Simulation summary

According to MS-PBEl, monteponite (CdO) (remark: doubtful: the average over energy may be far from the value at the Fermi level itself, and can even change the other way) has a N(E) within ~0.4 eV of EF of 0.271 states/eV per atom. According to r2SCAN meta-GGA, the (11-20) surface of CdS [R3m] (8.2 Å thick film) has an electron affinity (EA) of 4.11 eV. In the lab, CdS (P63mc) shows an electron affinity of 4.5 eV (approximate value). At the DFT-LDA level, copper on the nickel site (Cu(Ni)) in NiSe [R-3m] (site fraction 1/14) (remark: doubtful: it includes the strain energy of another functional's geometry) shows a substitutional energy of 0.40 eV. According to DFT (PBEsol), Hf2ZrNi [P4/mmm] has a formation energy per atom of -0.23 eV per atom. According to PET-MAD-S 1.6 (machine-learned potential), Hf2GaN [R-3m] has a cell volume per atom of 15.5 Å^3/atom. At the r²SCAN+SOC level, a neutral sulfur vacancy (V(S)) (site 1 of 4) in Hg3Cd3S4Te2 [P3m1] (pure-element reservoirs, 48-atom supercell) shows a defect formation enthalpy ΔHf of 3.31 eV. At the r2SCAN meta-GGA level, In2ZnPdIr2TiHf2 [Amm2] shows a N(E) within ~0.4 eV of EF of 0.462 states/eV per atom and an E_mix (ref. Ti3Ir2PdZnIn2 and Hf3Ir2PdZnIn2, both Amm2) of 7.688 meV/atom. According to DFT-LDA, a neutral gold vacancy (V(Au)) (next to 2 Si) in Au3Ba2Si [Pmm2] (supercell of 24 atoms) has a N(E) within ~0.4 eV of EF of 0.579 states/eV per atom. At the HSE06 hybrid DFT level, neutral titanium on the hafnium site (Ti(Hf)) in a sheet of SnTiHfS6 (supercell of 36 atoms) (remark: doubtful) shows an ionization potential (IP) of 7.01 eV. At the DFT (PBEsol) level, the (001) surface of CuRu6Ta5 [Immm] (13.1 Å thick film) shows a calculated bandgap of 0.00 eV. According to r²SCAN+D4, the (110) surface of Ga4SiO8 [C2/m] (8.5 Å thick film) has a calculated direct band gap of 2.900 eV. According to LAK, lead on the silver site (Pb(Ag)) in IrAg2F6 [P-31m] (doped with 25% lead) has a N(E) within ~0.4 eV of EF of 0.530 states/eV per atom, a DOS spin polarization near EF of -47.69 %, a net μ_spin per cell of 0.976 μ_B and a maximum spin magnetic moment on a single atom of 0.330 μ_B. According to r2SCAN meta-GGA, the (010) surface of WSi2C3 [Imm2] (14.3 Å thick film) has an average nearest-neighbor distance of 1.863 angstrom, a slab thickness d between the centres of the outermost atoms of 12.95 angstrom and a smallest interatomic separation of 1.759 angstrom. According to r²SCAN+rVV10, the (010) surface of TiZnN2 [Pna21] (9.7 Å thick film) has a calculated bandgap of 2.09 eV. At the PET-MAD-S 1.6+D3(BJ) (machine-learned potential) level, SiS2 [P21/c] shows a cell volume per atom of 22.8 Å^3/atom. Experimentally, SiS2 (I-42d) has a volume of 21.34 Å³/atom (diffraction). At the r2SCAN meta-GGA level, Co substituting for Al in Ti2AlN [P63/mmc] (1 in 8) shows a substitutional energy of 1.60 eV. At the r2SCAN meta-GGA level, the (11-20) surface of Cu3NiCo [R3m] (3.7 Å thick film) shows an average nearest-neighbor distance of 2.373 angstrom, a slab thickness d between the centres of the outermost atoms of 2.427 angstrom and a smallest interatomic separation of 2.182 angstrom. At the DFT (PBEsol) level, Pd3Ni2Fe3 [Cmmm] shows a cell volume per atom of 12.5 Å^3/atom. According to rVV10, antimony on the niobium site (Sb(Nb)) in 1T-NbSe2 [P-3m1] (site fraction 1/9) has a N(E) within ~0.4 eV of EF of 0.530 states/eV per atom. According to r2SCAN meta-GGA, Cu19Ag [P-1] has an a of 4.411 angstrom, a b-axis length of 5.712 angstrom and a c-axis lattice parameter of 9.885 angstrom. At the HSE06 hybrid DFT level, rubidium on the cesium site (Rb(Cs)) in PdCs2H2 [I4/mmm] (site fraction 1/10) shows a calculated largest Eg near the Fermi energy of 1.974 eV and a calculated HOMO-LUMO energy gap ΔEHL of 1.974 eV. According to r²SCAN+rVV10, a neutral nickel vacancy (V(Ni)) (15-fold site) in Ni2B [Pnma] (24-atom cell, Ni-rich growth conditions) (remark: doubtful: it includes the strain energy of another functional's geometry) has a defect formation enthalpy ΔHf of 1.72 eV. At the DFT (PBEsol) level, MnNi2Ga3 [P4/mmm] shows a net spin moment of 0.33 Bohr magnetons per atom. According to DFT (PBEsol), AlFeCu2O4 [P-3m1] (remark: doubtful) has a cell volume per atom of 9.8 Å^3/atom. According to r2SCAN meta-GGA, chlorine on the selenium site (Cl(Se)) (next to 2 Hf and 1 Te) in a sheet of HfTeSe4 (site fraction 1/24) has an a of 3.891 angstrom, a b-axis length of 6.847 angstrom, a vertical height h between the lowest and highest atoms of 3.188 angstrom, an average distance from the dopant site to its 3 nearest neighbors of 2.809 angstrom and a ΔA_atom/A_atom of 1.357 %. According to r2SCAN meta-GGA, the (110) surface of Zn2IrTa [F-43m] (10.9 Å thick film) has an average nearest-neighbor distance of 2.587 angstrom, a slab thickness d between the centres of the outermost atoms of 9.891 angstrom and a smallest interatomic separation of 2.533 angstrom. According to HSE06 hybrid DFT, KCNSe [P21/c] has a formation energy per atom of -0.35 eV per atom. At the r2SCAN meta-GGA level, the (100) surface of Hf3In4 [P4/mbm] (15.2 Å film) shows an average nearest-neighbor distance of 3.016 angstrom, a slab thickness d between the centres of the outermost atoms of 14.25 angstrom and a smallest interatomic separation of 2.905 angstrom. At the HSE06 hybrid DFT level, a neutral W-on-V antisite in V6WO12 [R-3] (38-atom cell) shows a N(E) within ~0.4 eV of EF of 0.005 states/eV per atom, a net μ_spin per cell of 23 μ_B and a maximum spin magnetic moment on a single atom of 1.677 μ_B. According to DFT (PBEsol), the (11-20) surface of NiRu3Mo2 [P-6m2] (6.8 Å thick film) has an average nearest-neighbor distance of 2.515 angstrom, a slab thickness d between the centres of the outermost atoms of 5.422 angstrom and a smallest interatomic separation of 2.318 angstrom. At the WC level, a (10-11)-cut slab of Zr2Mg (≈14-Å-thick layer) shows a work function of 3.30 eV. According to DFT (PBEsol), a (100) film of SrAg5In (about 7 Å thick, with Li for the outermost Ag) has an average nearest-neighbor distance of 2.785 angstrom, a vertical height h between the lowest and highest atoms of 6.560 angstrom and a first-neighbor distance from a substitutional site to the film's host atoms of 2.721 angstrom.